Benchmark for L21 LuCu2In

Lattice constant a. Calculations give 6.492 Å with r2SCAN meta-GGA, 6.572 Å with GGA-PBE and 6.446 Å with GGA-PBEsol. Measurements give 6.509 Å (diffraction).

Volume. Calculations give 18.31 Å³/atom with RPBE, 17.45 Å³/atom with PET-OMat-S (machine-learned potential), 17.07 Å³/atom with r2SCAN+SOC, 17.62 Å³/atom with SevenNet-0 (machine-learned potential), 16.95 Å³/atom with PET-OMAD-S (machine-learned potential), 17.09 Å³/atom with PET-MAD-S 1.6 (machine-learned potential), 16.91 Å³/atom with vdW-DF-cx, 17.74 Å³/atom with GGA-PBE, 16.92 Å³/atom with r2SCAN+rVV10, 17.66 Å³/atom with HSE06 hybrid DFT, 16.09 Å³/atom with DFT-LDA, 16.89 Å³/atom with PBE+D3(BJ), 16.75 Å³/atom with GGA-PBEsol and 17.1 Å³/atom with r2SCAN meta-GGA. Measurements give 17.24 Å³/atom (diffraction).